First-principles data

Experimentally, ZnGa2Se4 (I-4) has a = 5.496, c = 10.99 Å (thiogallate). Within SCAN, defect chalcopyrite zinc gallium selenide in I4̄, No. 82 is found to have a unit cell dimension a of 5.551 angstrom and a unit-cell parameter c of 10.916 angstrom.
Within revPBE, AgVO₈I₂ in Pccn, No. 56 (remark: it relaxed far from the starting structure) is found to have a unit cell dimension a of 11.830 angstrom, a b of 20.953 angstrom and a unit-cell parameter c of 14.101 angstrom.
As measured, ZrCl2 (R3m) has a = 3.38 Å (3-layer polytype). Within BEEF-vdW, 3R-zirconium dichloride is found to have a unit cell dimension a of 3.425 angstrom and a unit-cell parameter c of 20.404 angstrom.
In the lab, LiGaTe2 (I-42d) shows a = 6.338, c = 11.701 Å (chalcopyrite, 300 K, powder XRD). chalcopyrite LiGaTe2 in I-42d was studied in rev-vdW-DF2, where its unit cell dimension a equals 6.355 angstrom and its unit-cell parameter c equals 11.900 angstrom.